Computed values

- ferroelectric NNaO₂: PBEsol volume 13.3 Å³/atom; vs measured: volume = 13.00 Å³/atom (30 K, diffraction)
- ordered Mo₀.₂₅W₀.₇₅Te₂, two-dimensional crystal: PBEsol density of states within about 0.4 eV of the Fermi level 0.237 states/eV per atom, energy of mixing from MoTe2 and WTe2 as such sheets -0.471 meV/atom